monoclinic Ag5NiSn2 in Pm, monoclinic, under biaxial strain of +2.4% in the (100) plane / PET-OMat-S (machine-learned potential) / energy relative to the unstrained cell: 6.106 meV/atom / mean in-plane stress, positive in tension: 2.213 GPa
elemental ruthenium / PBEsol (remark: doubtful) / density of states within about 0.2 eV of the Fermi level: 0.763 states/eV per atom
trigonal HfW2MoN4 in P3m1, trigonal, shear strain of +4.5% between the [1-100] and [11-20] directions / PET-MAD-S 1.6 (machine-learned potential) / energy relative to the unstrained cell: 9.183 meV/atom / shear stress: 6.461 GPa
monoclinic Na3LiNb4O12 in C2, monoclinic / rev-vdW-DF2 / calculated smallest direct gap: 3.796 eV
YOCl, sheet / PBEsol / mean in-plane Young's modulus of the sheet: 111.4 N/m
AlB3N4 in Imm2 / PBE+D3(BJ) / lowest optical phonon at the zone centre (negative if imaginary): -213.7 cm⁻¹
beta-cristobalite silicon(IV) oxide in I-42d, tetragonal, +1.5% biaxial strain in (001), no Poisson relaxation / PBE / static dielectric constant: 4; vs experimental value: unstrained SiO2 (amorphous, fused silica): static permittivity = 4 (DC)
NbW2Mo in Imm2 / PBE / longest distance from W to its first shell of neighbours: 2.797 Å
hexagonal TaNbN2 in P-6, hexagonal, -4.5% uniaxial strain parallel to [0001] / PBE / calculated band gap: 0.0 eV
SrAl2SnO6 in I-42m / LAK (remark: doubtful: it includes the strain energy of another functional's geometry) / formation energy: -2.7 eV per atom
rhombohedral Sc2GaAlO6 in R3, rhombohedral / MACE-MPA-0 (machine-learned potential) (remark: without LO-TO splitting) / highest zone-center phonon: 652 cm⁻¹
hexagonal WMoS4 in P-6m2, hexagonal, under an applied pressure of 6 GPa / GW (G0W0@PBE) / calculated band gap: 1.0 eV; vs experimental value: WMoS4 (alloy, P63/mmc) at ambient pressure: band gap = 1.4 eV (photoluminescence at ambient conditions)
InScN2 in P3m1 / PBEsol / lattice constant a: 3.536 Å / lattice constant c: 5.460 Å / density: 5.274 g/cm³ / mean distance to the nearest neighbour: 2.111 Å / shortest distance from In to another atom: 2.149 Å
delafossite copper tantalum nitride / r2SCAN / lattice constant a: 3.143 Å / lattice constant c: 17.43 Å / density: 9.105 g/cm³ / mean distance to the nearest neighbour: 1.912 Å; vs experimental value: a = 3.136, c = 17.438 Å (293 K, diffraction)
trigonal HfPtS2Se2 in P3m1, trigonal / HSE06@PBE / calculated smallest direct gap: 1.967 eV
alpha-GaAsO4 in P3121, +3% biaxial strain in the (11-20) plane, other dimensions held / PBE (remark: doubtful) / hole mass (harmonic mean over directions): 3.528 m_e